Calculated properties

When ErPdSi (Pnma, no. 62) is calculated with PBE, the cell volume per atom is 19 Å³/atom. We ran r²SCAN+rVV10 on LaTeBr (Pmmn, no. 59) and found that its cell volume per atom is 39 Å³/atom. When NaNbSe2 (P63/mmc, no. 194) is calculated with PBE, the cell volume per atom is 21 Å³/atom. In the lab, it shows a volume of 20.10 Å³/atom (diffraction). We ran r2SCAN on potassium hexafluorobismuthate (R-3, no. 148) and found that its cell volume per atom is 19 Å³/atom. In the lab, KBiF6 (P-4c2) shows a volume of 17.33 Å³/atom (diffraction). When Ti4H3 (P42/mmc, no. 131) is calculated with r2SCAN, the cell volume per atom is 11 Å³/atom. We ran r²SCAN+rVV10 on wurtz-stannite Cu2CdSiSe4 and found that its cell volume per atom is 22 Å³/atom. When Li5AuBi2 (I-42d, no. 122) is calculated with r²SCAN+rVV10, the cell volume per atom is 19 Å³/atom. We ran r2SCAN on Cs5PdP2 (Cmcm, no. 63) and found that its cell volume per atom is 61 Å³/atom. We ran r2SCAN on ZrNbSi (P-62m, no. 189) and found that its cell volume per atom is 18 Å³/atom. When magnesium orthotitanate (R-3, no. 148) is calculated with r2SCAN, the cell volume per atom is 14 Å³/atom. When Zr2SBr2 (R-3m, no. 166) is calculated with PBE, the cell volume per atom is 26 Å³/atom. When KCuF4 (P4/mbm, no. 127) is calculated with r2SCAN, the cell volume per atom is 14 Å³/atom. We ran r2SCAN on CuMnSeI (Cc, no. 9) and found that its cell volume per atom is 26 Å³/atom. We ran PBE on CsMgP (P4/nmm) and found that its cell volume per atom is 30 Å³/atom. When NbReO4Cl4 (C2, no. 5) is calculated with r²SCAN+rVV10, the cell volume per atom is 21 Å³/atom. We ran r2SCAN on NaLiGeO3 (Cm, no. 8) and found that its cell volume per atom is 12 Å³/atom. We ran HSE06+D3 on Ag(IO3)2 (P21/c, no. 14) and found that its cell volume per atom is 18 Å³/atom. When BiCuOS (P4/nmm) is calculated with PBE, the cell volume per atom is 16 Å³/atom. We ran HSE06 on K2Sn2BiSb (P3m1, no. 156) and found that its cell volume per atom is 38 Å³/atom. We ran PBE on Ir4PbB4 (P42/n, no. 86) and found that its cell volume per atom is 13 Å³/atom. We ran r²SCAN+rVV10 on CsPO3 (Pnma) and found that its cell volume per atom is 19 Å³/atom. When Tl3WO3F3 (R-3, no. 148) is calculated with r²SCAN+rVV10, the cell volume per atom is 18 Å³/atom. We ran r2SCAN on NaLi2AlH6 (R-3, no. 148) and found that its cell volume per atom is 9 Å³/atom. When scandium fluoride (Pnma, no. 62) is calculated with r2SCAN, the cell volume per atom is 11 Å³/atom. Measurements on ScF3 (Pm-3m) find a volume of 16.15 Å³/atom (300 K, diffraction). We ran r2SCAN on Ir3Al5 (P63/mcm, no. 193) and found that its cell volume per atom is 15 Å³/atom. When KB5C (Pmc21, no. 26) is calculated with PBE, the cell volume per atom is 10 Å³/atom. We ran HSE06 on CsTl4F5 (R-3m) and found that its cell volume per atom is 24 Å³/atom. We ran r²SCAN+U on LiCrGeO4 (Cmcm, no. 63) and found that its cell volume per atom is 10 Å³/atom. We ran PBE on Zr4Ni5Sn4 (P-43m, no. 215) and found that its cell volume per atom is 18 Å³/atom. We ran r2SCAN on BaZnSbP (P4/nmm, no. 129) and found that its cell volume per atom is 26 Å³/atom. We ran r²SCAN+rVV10 on Tl2CdSe4 (I-4, no. 82) and found that its cell volume per atom is 29 Å³/atom. We ran r2SCAN on LuBi(BO3)2 (P21/m) and found that its cell volume per atom is 12 Å³/atom.